Computed values

## GaIn₂S₃ (space group Immm, no. 71), +1.5% biaxial strain in the (001) plane, other dimensions held
PET-OMat-S (machine-learned potential) results
E(ε) − E(0): 3.432 meV per atom
⟨σ∥⟩ (tension positive): 1.591 GPa

## body-centered cubic Pb
PBEsol results
average volume per atom: 29.8 Å3/atom
observed: Pb (Fm-3m): volume = 30.32 Å³/atom (diffraction)

## NaCl-type TlBr
HSE06 results
calculated min. direct gap: 2.864 eV
observed: TlBr (Pm-3m): smallest direct gap = 3.05 eV (optical)

## Nb₂CAl MAX phase
PBEsol results
remark: without LO-TO splitting
highest-frequency Γ mode without LO–TO splitting: 655 1/cm

## AgLiCO₃ (space group P1, no. 1), P1 order with 67% unlike pairs
PBEsol results
theoretical density: 4.054 g/cm3
mean nearest-neighbour (NN) spacing: 1.538 Å
lattice parameter a: 4.620 Å
b: 6.848 Å
cell parameter along the c axis: 9.266 Å

## WTiC (space group P3m1, no. 156)
r²SCAN results
lattice parameter a: 3.001 Å
cell parameter along the c axis: 4.821 Å
theoretical density: 10.76 g/cm3
mean nearest-neighbour (NN) spacing: 2.119 Å
min. Ti–1NN distance: 2.114 Å
d_max from Ti to its first coordination shell: 2.114 Å

## Sb₄S₃Te₃, free-standing 2D crystal, +2% biaxial strain in its plane
PBE results
remark: doubtful
E_vac − E_CBM: 5.20 eV

## TiHfO₄ (space group P4̄m2, no. 115)
GW (G0W0 from LDA) results
calculated min. direct gap: 4.045 eV

## Al₅InN₆ (space group P3m1, no. 156), -1.6% biaxial strain in the (0001) plane
HSE06@PBE results
calculated min. direct gap: 2.623 eV

## K₆Si₂O₇ (space group P2₁/c, no. 14), +2.4% uniaxial strain along [010], other dimensions held
PBEsol results
CBM effective mass: 0.47 m_e

## TiY₂LaO₆ (space group P3m1, no. 156)
PBE results
average volume per atom: 13.5 Å3/atom

## Pt₆GeSi₂ (space group P6̄2m, no. 189), -2% uniaxial strain along [11-20]
PBEsol results
average volume per atom: 14.7 Å3/atom

## cubic perovskite CaCsF₃, +3% biaxial strain in the (001) plane
PBE results
theoretical density: 3.793 g/cm3
mean nearest-neighbour (NN) spacing: 2.501 Å
min. F–1NN distance: 2.259 Å
d_max from F to its first coordination shell: 2.360 Å
strain along the (001) plane normal: -1.434 %

## cubic RuSrO₃ (space group Pm3̄m, no. 221), at 5 GPa
PBEsol results
average volume per atom: 11.6 Å3/atom
observed: RuSrO3 (Pnma) at ambient pressure: volume = 12.08 Å³/atom (diffraction)

## Cu₃LiSi₂ (space group P3̄m1, no. 164)
PET-MAD-S 1.6 (machine-learned potential) results
remark: without LO-TO splitting
highest-frequency Γ mode without LO–TO splitting: 402 1/cm

## ZnTlY₃P₄ (space group P4̄3m, no. 215), +0.8% biaxial strain in the (001) plane
PBE results
static k value: 12.3

## BiLiCl₆ (space group R3̄, no. 148)
r²SCAN results
remark: doubtful: it includes the strain energy of another functional's geometry
E_f: -0.97 eV atom⁻¹

## Hg2B2O5 (space group P-1), on the lattice of Cd2B2O5
PBE results
CBM effective mass: 0.61 m_e

## CuCo (space group R3̄m, no. 166)
PBEsol results
net magnetic moment μ: 0.78 μB per atom

## Ga₂ZnNi (space group P3̄m1, no. 164), at 4 GPa
PBEsol results
lattice parameter a: 3.784 Å
cell parameter along the c axis: 4.787 Å
theoretical density: 7.370 g/cm3
mean nearest-neighbour (NN) spacing: 2.389 Å
min. Ga–1NN distance: 2.388 Å
d_max from Ga to its first coordination shell: 2.913 Å

## Cs2O6IBr (space group Cm)
r2SCAN+D4 results
hole effective mass (harmonic mean over directions): 1.127 m_e

## Ga₂AlN₃ (space group Imm2, no. 44), +1.5% biaxial strain in the (001) plane
PBEsol results
d_max from Ga to its first coordination shell: 1.964 Å
strain along the (001) plane normal: -1.690 %

## Sc4InN5 (space group R-3m)
PBE results
calculated E_gap: 0.45 eV

## monoclinic MnSb₂S₄, +1.5% biaxial strain in the (001) plane, other dimensions held
r²SCAN results
highest spin moment of any atom: 4.410 Bohr magnetons

## FeNiB2 (space group I-4m2), -4.5% biaxial strain in the (110) plane
PBEsol results
lattice parameter a: 2.921 Å
cell parameter along the c axis: 13.90 Å
theoretical density: 7.654 g/cm3
mean nearest-neighbour (NN) spacing: 1.876 Å
min. B–1NN distance: 1.764 Å
d_max from B to its first coordination shell: 1.764 Å

## Bi2Se3, sheet
r²SCAN results
calculated E_gap: 1.18 eV

## L12 AgCu₃ (space group Pm3̄m, no. 221), -2% biaxial strain in the (001) plane
EAM (force field) results
E(ε) − E(0): 4.794 meV per atom
⟨σ∥⟩ (tension positive): -3.047 GPa

## CoBa₂S₂Br₂ (space group I4/mmm, no. 139), spins ferromagnetic
PBE results
remark: doubtful
net magnetic moment μ: 0.32 μB per atom

## MnPtPdNi (space group Pmmm)
optB86b-vdW results
E_f: -0.20 eV atom⁻¹

## Ni₅PtFe₂ (space group Pmmm, no. 47), -3% biaxial strain in the (001) plane
MS2 results
net magnetic moment μ: 1.31 μB per atom

## beta-quartz SiO₂, -3.6% uniaxial strain along [1-100], other dimensions held
Vashishta (force field) results
E(ε) − E(0): 4.686 meV per atom
stress along the uniaxial loading direction (positive for tension): -3.119 GPa

## CoPtNiAl (space group Pmmm)
PBE results
net magnetic moment μ: 0.43 μB per atom